CsSnSb (#186)
functional: optB86b-vdW
average volume per atom: 40.9 Å³ per atom

ordered Rb0.5Li2.5As (#166)
functional: r²SCAN
average volume per atom: 19.4 Å³ per atom

ZrRu2Si2 (#139)
functional: r²SCAN
average volume per atom: 15.5 Å³ per atom

chromium orthoborate (CrBO3) (#62)
functional: r2SCAN+U
average volume per atom: 9.0 Å³ per atom
lab value: CrBO3 (R-3c): volume 8.59 Å³/atom (diffraction)

(H2O2)(Cl2)2 (#14)
functional: r2SCAN+D4
average volume per atom: 19.2 Å³ per atom

Ca2MgSnN (#123)
functional: r2SCAN+rVV10
average volume per atom: 20.9 Å³ per atom

TiMnSn4 (#125)
functional: r²SCAN
average volume per atom: 21.6 Å³ per atom

CaLaCu (#11)
functional: r²SCAN
average volume per atom: 31.6 Å³ per atom

CaMgSb (#139)
functional: r²SCAN
average volume per atom: 26.6 Å³ per atom

TaNbO5 (Cc)
functional: r2SCAN+rVV10
average volume per atom: 11.8 Å³ per atom

ScMn3Co8Si4 (#221)
functional: r²SCAN
average volume per atom: 11.2 Å³ per atom

ZnAlF5 (#71)
functional: r2SCAN0
average volume per atom: 11.3 Å³ per atom